Simulation summary

r2SCAN+rVV10 predicts that a (1 1 0)-oriented orthorhombic ZnBe3Se4 surface (space group Pmn2_1) has a γ_surf of 0.6 J m⁻².
r2SCAN predicts that trigonal LiSr6Y2O9 (space group P-31m) has an incompressibility of 100 GPa.
r2SCAN, for the best-conducting or the mean polarisation predicts that rhombohedral K12TaO6 (space group R-3) has a lowest plasmon energy (best-conducting or mean polarization) of 1.97 eV.
r2SCAN gives Y3Ni4Be2B6 (space group Pmmm) a density of 5.91 g/cm³, an energy of cohesion of 5.55 eV per atom and a DOS(EF) of 0.289 per eV per atom.
HSE06 gives cubic TiRuTe (space group F-43m) a computed min. direct gap of 1.96 eV.
r2SCAN predicts that orthorhombic Na2PdS2 (space group Cmc2_1) has a net spin moment of 0.0 μB/atom.
r2SCAN predicts that monoclinic K2Pt2Ge (space group C2/c) has a density of 7.37 g/cm³, an E_compound − E_competing phases of 7 meV atom⁻¹, an energy of cohesion of 3.78 eV per atom and a DOS(EF) of 0.23 per eV per atom.
r2SCAN, quasi-harmonic to first order predicts that antiperovskite Co3SnC has a mean linear thermal expansion coefficient at 300 K from r2SCAN of 10.3 ppm/K, a r²SCAN mean coefficient of linear thermal expansion (CLTE) between 300 and 1000 K of 11.3 ppm/K, a thermodynamic Gruneisen parameter γth at T = 300 K from the r2SCAN meta-GGA of 2.05 and a thermal pressure coefficient αK_T at 300 K calculated with r²SCAN of 6.51 MPa/K.
isotropic Eliashberg theory in r2SCAN predicts that C14 Laves phase ScRe2 has a Tc (iso. Eliashberg, r2SCAN) of 3.3 K. When it is measured, the superconducting temperature is 4.2 K (MgZn2 type).
HSE06 gives rhombohedral LaRh4Sn3Sb9 (space group R3) a computed electronic band gap of 0.0 eV.
optB86b-vdW gives monoclinic Ti3Nb3W2O16 (space group C2) an average volume per atom of 11 Å3/atom.
r2SCAN predicts that cubic molybdenum (space group Im-3m) has a density of 10.19 g/cm³, an E_compound − E_competing phases of 2 meV atom⁻¹, an energy of cohesion of 5.63 eV per atom and a DOS(EF) of 0.55 per eV per atom. When it is measured, the density is 10.2 g/cm³ (cubic) and the cohesive energy is 6.82 eV per atom (bcc).
HSE06 gives HfW2O8 (space group C2/m) a heat of formation of -2.5 eV per atom.
r2SCAN predicts that rhombohedral CaLuAgTe3 (space group R3m) has a net spin moment of 0.0 μB/atom.
first-order quasi-harmonic phonons in HSE06 (with r2SCAN's k-mesh correction) predicts that rhombohedral GaSiPN4 (space group R3) has a V(300 K) from first-order QHA with HSE06 of 10.86 Å3/atom, a HSE06 share of the thermal expansion from γ > 0 modes offset by γ < 0 modes at 300 K of 7 %, a linear thermal expansion coefficient along the a axis at 300 K (HSE06) of 1.2 ppm/K, a thermal expansion coefficient along the b axis at 300 K (HSE06) of 1.2 ppm/K, a HSE06 αc at 300 K of 2.0 ppm/K and a CLTE in the direction of lowest expansion (HSE06, 300 K) of 1.2 ppm/K.
r2SCAN gives monoclinic U2Fe2C3 (space group C2/m) an average volume per atom of 13 Å3/atom.
r2SCAN predicts that tetragonal Zn2SiAs2Se (space group I-4m2) has an incompressibility of 73 GPa.
the Boltzmann equation for a metal (r2SCAN, scaled by Ziman's formula, with PBEsol's spin-orbit correction) predicts that LiHf3N4 (space group Pm-3m) (spin-orbit: if heavy) has a r2SCAN Ziman electron-phonon resistivity at 77 K, SOC-corrected where applicable of 1.68 micro-ohm cm.
r2SCAN gives Hf2Al3C4 (space group P63/mmc) a net spin moment of 0.0 μB/atom.
r2SCAN gives monoclinic WMn2P12 (space group C2/c) an incompressibility of 155 GPa.
r2SCAN gives tetragonal Ti9Ge4Si3 (space group I-42m) (spin-orbit: if heavy) an electrical resistivity of a square nanowire 8 nm wide at 300 K (r2SCAN, with any SOC correction) of 42.5 micro-ohm cm.
HSE06+D3 gives tetragonal CuBeAuSiTe4 (space group I-4) a heat of formation of -0.2 eV per atom.
strained cells' levels (r2SCAN, without spin-orbit coupling) predicts that rhombohedral GaGe2SbTe6 (space group R3) (temperature: 600, bands: hse06, carriers: holes, doping: 19) has a hole deformation potential of 2.2 eV.
r2SCAN gives Li2B4O7 (space group I41cd) a heat of formation of -2.6 eV per atom. In the lab, Li2B4O7 (I41cd) shows a formation enthalpy of -3390 kJ/mol (298.15 K, National Bureau of Standards selected thermochemical value).
r2SCAN predicts that cubic aluminum(I) oxide (space group Fm-3m) has a computed electronic band gap of 0.0 eV.
r2SCAN gives monoclinic TlGaO2 (space group C2) a high-frequency dielectric constant ε∞ (r2SCAN) of 5.28.
r2SCAN gives Sr2Pb (space group P63/mmc) an incompressibility of 27 GPa.
r2SCAN+U predicts that monoclinic K3VO3 (space group C2/m) has a heat of formation of -1.9 eV per atom.
rev-vdW-DF2 gives monoclinic TlBiO2 (space group Cm) a heat of formation of -1.0 eV per atom.
r2SCAN gives cubic ZrOSe (space group P2_13) a heat of formation of -2.6 eV per atom.
PBEsol predicts that ScRhSi (space group Pnma) has a computed electronic band gap of 0.0 eV.
Boltzmann equation in the hybrid HSE06 gives tetragonal SbBO4 (space group I4_1/amd) (temperature: 300) an orientationally averaged κph at T = 300 K from the BTE with HSE06 force constants of 24.07 W/(m·K), a HSE06 lattice thermal conductivity along the least conductive direction at 300 K of 21.8 W/(m·K), a highest-to-lowest directional ratio of lattice thermal conductivity κl at 300 K obtained by solving the BTE with HSE06 of 1.31, an avg. phonon linewidth/frequency (300 K, BTE, HSE06) of 0.94 % and a HSE06 BTE fraction of phonon thermal conductivity arising from intermode tunneling at 300 K of 1.95 %.